When α-Mg3Sb2 (at 3 gigapascals) is calculated with PET-OMAD-S (machine-learned potential) (remark: without LO-TO splitting), the maximum zone-center phonon frequency (no LO-TO splitting) is 261 cm^-1. We ran GGA-PBEsol on zinc-blende BeSe (space group F-43m) (remark: without LO-TO splitting) and found that its maximum zone-center phonon frequency (no LO-TO splitting) is 509 cm^-1. When BeSe (F-43m) is measured, the highest zone-centre phonon is 501 cm⁻¹ (film, Raman scattering). We ran PET-OMAD-S (machine-learned potential) on rock-salt ScN (space group Fm-3m) (at 6 gigapascals) (remark: without LO-TO splitting) and found that its maximum zone-center phonon frequency (no LO-TO splitting) is 365 cm^-1. Experiment gives ScN (Fm-3m) a highest zone-centre phonon of 340.7 cm⁻¹ (film, spectroscopic ellipsometry). We ran GGA-PBEsol on MgZnSe2 (space group P3m1) (ε_biax = +1% in the (0001) plane) (remark: without LO-TO splitting) and found that its maximum zone-center phonon frequency (no LO-TO splitting) is 288 cm^-1. When NbWCo6 (space group P-6m2) is calculated with r²SCAN (remark: without LO-TO splitting), the maximum zone-center phonon frequency (no LO-TO splitting) is 312 cm^-1. When Cd2HgS3 (space group P3m1) is calculated with PET-OMAD-S (machine-learned potential) (remark: without LO-TO splitting), the maximum zone-center phonon frequency (no LO-TO splitting) is 288 cm^-1. When 3C-SiC is calculated with GGA-PBEsol (remark: without LO-TO splitting), the maximum zone-center phonon frequency (no LO-TO splitting) is 788 cm^-1. Experiment gives SiC (F-43m) a highest zone-centre phonon of 797.5 cm⁻¹ (3C (zinc blende), 292 K, FTIR reflectance). We ran MACE-MPA-0 (machine-learned potential) on LiRhO2 (space group R-3m) (remark: without LO-TO splitting) and found that its maximum zone-center phonon frequency (no LO-TO splitting) is 776 cm^-1.